Calculated properties

We ran PET-OMAD-S (machine-learned potential) on hafnium(IV) nitride (Hf3N4) [I-43d, No. 220] and found that its volume per atom is 15.0 Å³/atom. When hafnium trichloride (HfCl3) [P63/mcm, No. 193] (pressurized to 0.5 GPa) is calculated with PBE+D3(BJ) (remark: doubtful), the electronic density of states near the Fermi level (within about 0.2 eV) is 0.363 states/eV per atom. We ran LDA on half-Heusler MgNiBi and found that its volume per atom is 19.2 Å³/atom. We ran GGA-PBE on 2H-Si0.5Ge0.5 (-4.5% [11-20] uniaxial strain, lateral dimensions fixed) (remark: without LO-TO splitting) and found that its top zone-centre optical mode is 417 cm⁻¹. Experiment gives Si0.5Ge0.5 (diamond-type random alloy, Fd-3m) a highest zone-centre phonon of 490 cm⁻¹ (film, 300 K, Raman scattering). When Si7C [P3m1, No. 156] is calculated with Tersoff (force field), the volume per atom is 17.5 Å³/atom. We ran GGA-PBEsol on NaLaPb2O6 [P4/mmm, No. 123] and found that its softest optical mode frequency at q = 0 (negative if unstable) is -136.3 cm⁻¹. We ran AM05 on ordered Ba0.5Sr0.5O [R-3m, No. 166] and found that its volume per atom is 19.1 Å³/atom. When GeMo3C3Sn [P3m1] (at 5 GPa) is calculated with GGA-PBE, the relative volume change is -4.078 %. When Au2Pb [Fd-3m] (-0.8% biaxial strain in the (001) plane) is calculated with r²SCAN (remark: doubtful: the k-mesh, or the interpolation on it, may be too coarse), the ρ is 15.42 g cm⁻³ and the out-of-plane strain normal to (001) is 1.002 %. We ran GGA-PBEsol on WMo [Cmmm] (-4.5% biaxial strain in the (001) plane) and found that its electronic density of states near the Fermi level (within about 0.2 eV) is 0.550 states/eV per atom, its ⟨vF⟩ is 8.008 10⁵ m/s, its energy relative to the unstrained structure is 119.4 meV/atom and its ⟨σ∥⟩ (tension positive) is -29.12 GPa. When CrWN2 [P-6m2, No. 187] (-1% isotropic strain within the (0001) plane) is calculated with GGA-PBEsol (remark: doubtful), the out-of-plane strain normal to (0001) is 0.431 %. When YScAlN3 [Imm2] (at 4 GPa) is calculated with MACE-MPA-0+D3(BJ) (machine-learned potential), the volume per atom is 11.2 Å³/atom. When Li2Fe3TeO8 [P63mc, No. 186] (+1.5% isotropic strain within the (0001) plane) is calculated with GGA-PBE, the electronic density of states near the Fermi level (within about 0.4 eV) is 0.487 states/eV per atom, the DOS spin polarization near EF is -40.55 %, the largest local spin magnetic moment μ_spin is 3.844 μB, the energy relative to the unstrained structure is 2.201 meV/atom and the ⟨σ∥⟩ (tension positive) is 2.747 GPa. When BeCe2As2Te [P-6m2, No. 187] is calculated with GGA-PBEsol, the largest local spin magnetic moment μ_spin is 0.879 μB. We ran r2SCAN+rVV10 on ordered W0.5Mo0.5Se2 [Pmma, No. 51] and found that its effective mass of electrons is 0.66 m_e. When VTiN2 [P-3m1] is calculated with LDA, the bulk elastic modulus is 327 GPa. We ran GGA-PBEsol on siderite (iron carbonate) (-1% isotropic strain within the (11-20) plane) and found that its unit cell dimension a is 4.650 Å, its lattice constant c is 14.74 Å, its ρ is 4.141 g cm⁻³, its average nearest-neighbour interatomic distance is 1.450 Å, its shortest C–neighbor distance in the first coordination shell is 1.291 Å and its longest C–neighbour distance in the first coordination sphere is 1.291 Å. As measured, unstrained FeCO3 (R-3c) has a density of 3.944 g/cm³. As measured, unstrained FeCO3 (siderite, R-3c) has a = 4.692, c = 15.38 Å (single crystal, X-ray diffraction). When cadmium iodide (CdI2) [P42/nmc, No. 137] (lattice fixed to that of HgI2) is calculated with LDA, the elastic stiffness constant C33 is 19.31 GPa, the elastic stiffness constant C44 is 9.45 GPa and the Poisson's ratio (Voigt–Reuss–Hill average) is 0.321. In the lab, unstrained CdI2 (CdI2 type, P-3m1) shows a Poisson's ratio of 0.305 (298 K, Hill average from single-crystal constants, Brillouin scattering). We ran GGA-PBEsol on a sheet of AgCrP2Se6 (+1.2% uniaxial strain in its plane, at right angles to a shortest lattice vector) and found that its VBM depth below vacuum is 5.38 eV. When InAlO3 [R-3c, No. 167] is calculated with r²SCAN, the formation energy is -2.48 eV per atom. We ran AM05 on YScNb2O8 [P1] (-1.5% uniaxial strain along [010], other dimensions held) and found that its calculated lowest direct band-gap energy E_dir is 2.836 eV. We ran PET-OMAD-S (machine-learned potential) on Cs2LiInI6 [P4/mmm, No. 123] and found that its formation energy is -1.16 eV per atom. When TiGe2 [Immm] is calculated with GGA-PBEsol, the N(EF) is 0.570 states/eV per atom and the ⟨vF⟩ is 5.852 10⁵ m/s. We ran AM05 on ordered W0.125Mo0.875N [P3m1, No. 156] and found that its calculated VBM–CBM gap is 0.00 eV.